PET-OMAD-S (machine-learned potential) gives a neutral Se vacancy (site 1 of 4) in Hg2Al3InSe8 (space group C2) (28-atom cell, from the pure elements) a formation energy of 2.21 eV.
DFT-PBEsol predicts that the (100) surface of orthorhombic SnNiCu2 (space group Pmn21, orthorhombic) (4.3 Å slab) has an average nearest-neighbor distance ⟨dNN⟩ of 2.510 angstrom, a film thickness (nucleus to nucleus) of 2.612 angstrom and a closest atom–atom distance of 2.453 angstrom.
MACE-MPA-0 (machine-learned potential) gives PbCsI2Br perovskite (space group P4/mmm, tetragonal) a V/N of 49.6 Å^3/atom. In the lab, PbCsI2Br (P21/m) shows a volume of 48.16 Å³/atom (295 K, diffraction).
PBE+D3(BJ) gives the neutral As_Ge defect (site 1 of 2) in a sheet of GeAsSe (24 atoms/cell) (remark: doubtful) a net spin magnetisation per cell of 1 Bohr magnetons.